| crystal | symmetry | system | method | result | expt. |
|---|---|---|---|---|---|
| monoclinic SnIn4Se2S6 | No. 8 | Ag in an interstitial position (Ag_i) | r²SCAN+rVV10 | change in cell volume induced by one extra silver atom 22.3 Å^3; Δμ_tot of the cell upon incorporation of a single Ag atom 0.00 Bohr magnetons | - |
| orthorhombic VSc2O5 | No. 63 | - | HSE06 hybrid DFT | theoretical lowest direct bandgap 2.72 eV; calculated density 3.76 g/cc; signed distance to the hull of all other phases (positive above) 33 meV atom⁻¹ | - |
| tetragonal Al2Zr2BaO | No. 123 | - | r2SCAN meta-GGA | incompressibility 73 GPa | - |
| tetragonal AlGa2BaLiN4 | No. 84 | - | r²SCAN+rVV10 | calculated density 5.42 g/cc; signed distance to the hull of all other phases (positive above) 25 meV atom⁻¹; E_coh 4.58 eV atom⁻¹ | - |
| tetragonal SnCaKRbO4 | No. 82 | - | HSE06 hybrid DFT | net magnetization 0.00 μB/atom | - |
| orthorhombic NiMn3Ge3 | No. 62 | (101)-oriented surface | r2SCAN meta-GGA | E_surf 1.33 J m-2 | - |
| monoclinic Ru2GeSi | No. 4 | (100)-oriented surface | r2SCAN meta-GGA | vacuum work function 4.58 eV | - |
| monoclinic Ta2VO15As3 | No. 13 | (010)-oriented surface | HSE06, as a correction to r²SCAN+rVV10 | ionization energy I from DFT-HSE06 10.48 eV | - |
| tetragonal Sn10Au8OsMg8 | No. 119 | - | DFT (PBEsol) | net magnetization 0.00 μB/atom | - |
| monoclinic La (lanthanum metal) | No. 12 | - | r²SCAN+rVV10 | cell volume per atom 37.1 Å3/atom | La (Fm-3m): volume 37.30 Å³/atom (diffraction) |
| tetragonal BeHgTe2 | No. 122 | - | HSE06 with spin-orbit coupling | difference between the direct and fundamental band gaps (HSE06+SOC) 0.00 eV; SOC-induced band gap narrowing (HSE06) 0.31 eV | - |
| orthorhombic CdUO4 (cadmium monouranate) | No. 65 | - | r²SCANh | E_form -2.71 eV atom⁻¹ | - |
| triclinic Ge2Ir4O3 | No. 2 | nonmagnetic calculation | r2SCAN meta-GGA | E_form -0.77 eV atom⁻¹ | - |
| hexagonal Ta7ErO19 | No. 188 | - | r2SCAN meta-GGA | calculated density 8.71 g/cc; signed distance to the hull of all other phases (positive above) 2 meV atom⁻¹ | - |
| hexagonal FeSi (iron monosilicide) | No. 191 | - | r2SCAN meta-GGA | calculated density 5.38 g/cc; signed distance to the hull of all other phases (positive above) 130 meV atom⁻¹; E_coh 4.81 eV atom⁻¹; total DOS at the Fermi energy 0.50 per eV per atom | FeSi (cubic, P213): density 6.1 g/cm³ (298 K) |
| rhombohedral Mg24PN15 | No. 148 | - | r²SCANh | cell volume per atom 12.6 Å3/atom | - |